First-principles data

When GeSi$_7$ in #160 (+3% uniaxial strain along [0001]) is calculated with Tersoff (force field), the elastic strain energy is 9.265 meV per atom and the tension-positive uniaxial stress is 4.857 GPa.
We ran SCAN on alpha-quartz SiO2 in P3221 (+1.6% biaxial strain in the (0001) plane, other dimensions held) (remark: doubtful: it includes the strain energy of another functional's geometry) and found that its elastic strain energy is -1.887 meV per atom.
When Nb$_6$AlSiC$_4$ in #187 is calculated with PET-MAD-S 1.6 (machine-learned potential), the elastic tensor component C$_{44}$ is 166.9 GPa, the ν$_{VRH}$ is 0.265, the polycrystalline longitudinal sound velocity is 7.148 km/s, the polycrystalline transverse sound velocity is 4.044 km/s and the θ$_D$ from elastic constants is 565.2 K.
When K$_2$Li$_2$TeSe$_3$ in #156 (at 0.5 GPa) is calculated with PBE+D3(BJ), the hole conductivity effective mass (directional harmonic mean) is 0.993 m_0.
We ran PET-MAD-S 1.6 (machine-learned potential) on SiC in P63/mmc and found that its energy per atom referenced to the R3m structure is 887.3 meV per atom.
When GeSi$_2$ in #164 (+2.4% biaxial strain in the (0001) plane) is calculated with GFN1-xTB (tight binding) (remark: without LO-TO splitting), the highest phonon wavenumber at q = 0 (without LO–TO splitting) is 412 cm⁻¹.
We ran PET-OMAD-S (machine-learned potential) on CaCdMg$_{10}$ in #191 (remark: without LO-TO splitting) and found that its highest phonon wavenumber at q = 0 (without LO–TO splitting) is 354 cm⁻¹.
When TaSe$_2$ in #205 is calculated with DFT (LDA), the electronic DOS in a window of about ±0.4 eV centered on the Fermi energy is 0.967 states/eV per atom and the energy relative to the 2H phase is 458.3 meV per atom.
We ran revPBE on AlTaO$_4$ in #115 (remark: doubtful) and found that its hole conductivity effective mass (directional harmonic mean) is 1.044 m_0.
When GeSiO$_4$ in #4 (at 8 GPa) is calculated with CHGNet 0.3.0 (machine-learned potential), the atomic volume is 13 Å3/atom.
When wurtzite BN is calculated with PW91, the computed E$_g$ (direct) is 8.325 eV. In the lab, BN (hexagonal (h-BN), P63/mmc) shows a smallest direct gap of 6.4 eV (film, 300 K, photocurrent spectroscopy).
We ran DFT-PBE on GaAl$_2$P$_3$ in #164 and found that its calculated density is 3.609 g cm⁻³, its average nearest-neighbour interatomic distance is 2.542 Å, its lattice parameter a is 3.607 Å, its unit cell dimension c is 17.69 Å and its ⟨d⟩ from the P site to its 6 NNs is 2.552 Å.